Computed values

Sc₅Sn₃ (P6₃/mcm)
functional: BEEF-vdW
cell volume per atom: 23.6 Å^3/atom
lab value: volume = 22.85 Å³/atom (diffraction)

half-Heusler DyNiSb
functional: HSE06+D3
cell volume per atom: 19.8 Å^3/atom
lab value: volume = 20.92 Å³/atom (diffraction)